Computed values

Within r2SCAN+D3(BJ)+SOC, tetragonal O (P4₂/mnm) is found to have a largest spin moment on one atom of 0.830 μB and a largest orbital moment on one atom, in size of 0.001 μB.

orthorhombic Ca₂Fe₂Cu (Immm) was studied in WC (remark: not the ground state), where its calculated band gap equals 0.00 eV.

triclinic Mg₄CdHgTe₆ (P1) was studied in BLYP+D3 (remark: doubtful: it includes the strain energy of another functional's geometry), where its formation energy equals -0.80 eV/atom.

Experimentally, unstrained ZrO2 (monoclinic, P21/c) has a smallest direct gap of 5.3 eV (electron energy loss spectroscopy). baddeleyite (ZrO₂) (+4.5% shear strain between [100] and [010]) was studied in WC, where its calculated smallest direct gap equals 3.703 eV.

Within PBEsol, cubic TiMn₂Ga (Fm-3m) (remark: doubtful) is found to have a bulk modulus of 182 GPa.

As measured, Au3Cu (phase not stated) has a formation enthalpy of -16.1 kJ/mol (298 K). hexagonal Au₃Cu (P6₃/mmc) was studied in LAK (remark: doubtful: it includes the strain energy of another functional's geometry), where its formation energy equals 0.04 eV/atom.

Experiment gives unstrained Ag6Ge2O7 (P21) a volume of 14.50 Å³/atom (diffraction). Within r2SCAN+D3(BJ), monoclinic Ag₆Ge₂O₇ (P2₁) (+2% uniaxial strain along [001]) is found to have a volume of 14.3 Å³/atom.

Within PBEsol, monoclinic La₇YO₁₂ (Pm) (at 12 GPa) is found to have an onset of strong absorption (10 per μm) of 3.992 eV, a reflectance at 589 nm of 17.53 %, a refractive index at 589 nm of 2.441, an extinction coefficient at 589 nm of 0.000, a refractive index at 193 nm of 2.561 and an extinction coefficient at 193 nm of 1.203.

RbKCl2F12 (R-3) (-2% biaxial strain in the (11-20) plane) was studied in PBEsol, where its volume equals 14.6 Å³/atom.

Within PBEsol, orthorhombic SrCaBi₆ (Cmmm) (P4/mmm order) is found to have a density of states within about 0.4 eV of the Fermi level of 0.501 states/eV per atom.

Within r2SCAN, rhombohedral SrPdSb₂O₆ (R3) (remark: doubtful: two programs disagree under PBEsol) is found to have a mean distance to the nearest neighbour of 2.060 Å, a lattice constant c of 14.44 Å and a mean distance from the Sb site to its 6 nearest neighbours of 2.393 Å.

Within MACE-MPA-0 (machine-learned potential), tetragonal NbV₄Rh₅ (P4/mmm) (-1.2% uniaxial strain along [100]) is found to have a volume of 14.1 Å³/atom.

Within PBEsol, cubic DyAgCu₄ (F-43m) (+1% biaxial strain in the (111) plane) (remark: doubtful) is found to have a density of states within about 0.2 eV of the Fermi level of 1.461 states/eV per atom and a spin polarisation near the Fermi level of -61.31 %.

trigonal VHf₃S₄Te₄ (P3m1) was studied in rMS-RPBEl, where its density of states within about 0.4 eV of the Fermi level equals 0.333 states/eV per atom, its spin polarisation near the Fermi level equals 34.15 % and its largest spin moment on one atom equals 1.517 μB.

When CaZrO3 (Pnma) is measured, the volume is 12.87 Å³/atom (diffraction). Within WC, orthorhombic CaZrO₃ (Pnma) is found to have a volume of 12.8 Å³/atom.

monoclinic SrFeRhAs₂ (C2) was studied in LDA, where its calculated band gap equals 0.00 eV.

monoclinic SrCaN₄ (C2) was studied in PET-OMAD-S (machine-learned potential), where its volume equals 13.7 Å³/atom.

Within MACE-MPA-0 (machine-learned potential), rhombohedral MnAl₂TiO₆ (R3) (remark: not the ground state) is found to have a volume of 9.9 Å³/atom.

tetragonal MgHfNbAg (P4mm) was studied in PET-MAD-S 1.6 (machine-learned potential), where its elastic constant C44 equals 52.10 GPa, its Poisson's ratio (Hill average) equals 0.396, its longitudinal speed of sound in a polycrystal equals 3.713 km/s, its transverse speed of sound in a polycrystal equals 1.540 km/s and its elastic Debye temperature equals 193.4 K.

Within PET-MAD-S 1.6 (machine-learned potential), CaGe2O5 (P-1) (+3% biaxial strain in the (010) plane) is found to have an energy relative to the unstrained cell of 17.68 meV/atom and a mean in-plane stress, positive in tension of 7.977 GPa.

Within HSE06, hexagonal Y₄InGaN₂ (P-6m2) is found to have a volume of 20.4 Å³/atom.

orthorhombic W₃CP (Cmcm) was studied in r2SCAN, where its volume equals 12.8 Å³/atom.

Within LDA, Sn2BiSbTe5 (P1) (P1 order with 33% unlike pairs) (remark: doubtful: it includes the strain energy of another functional's geometry) is found to have an energy relative to the Cm order of -0.428 meV/atom.

Within r2SCAN, orthorhombic VW₃O₈ (Immm) (-2.4% uniaxial strain along [001]) is found to have a lattice constant a of 5.728 Å, a lattice constant b of 6.801 Å, a lattice constant c of 6.691 Å, a density of 9.306 g/cm³, a mean distance to the nearest neighbour of 1.944 Å and a shortest distance from W to its first shell of neighbours of 1.960 Å.

Within MS-B86bl, orthorhombic Ba₃WN₃ (Cmcm) is found to have a density of states within about 0.4 eV of the Fermi level of 0.370 states/eV per atom.

orthorhombic CdPb₄SeTe₄ (Imm2) was studied in SG4 (remark: without LO-TO splitting), where its highest zone-center phonon equals 153 cm-1.

Zr3Hf2TiGe2P (Amm2) (Amm2 order with 33% unlike pairs) was studied in r2SCAN, where its formation energy equals -0.95 eV/atom.

As measured, BeO (hexagonal, P63mc) has a refractive index of 1.72 (at 589 nm). beta-BeO was studied in WC, where its onset of strong absorption (10 per μm) equals 7.653 eV, its reflectance at 589 nm equals 7.331 %, its refractive index at 589 nm equals 1.743, its extinction coefficient at 589 nm equals 0.000, its refractive index at 193 nm equals 1.946 and its extinction coefficient at 193 nm equals 0.000.

Within LDA, triclinic N (P-1) (-0.75% uniaxial strain along [010]) is found to have an electron effective mass of 1.34 m_e.

Experimentally, MgV2O4 (I41/amd) at ambient pressure has an ordered moment of 0.7 μB (for V, neutron diffraction). tetragonal MgV₂O₄ (I4₁/amd) (at 10 GPa) was studied in r2SCAN, where its largest spin moment on one atom equals 1.726 μB.

Within WC, cubic Li₃Mg (Fm-3m) (on the lattice of Li3Tl) is found to have a bulk modulus of 26 GPa.

SnZn5Te6 (P3m1) was studied in r2SCAN, where its hole mass (harmonic mean over directions) equals 0.356 m_e.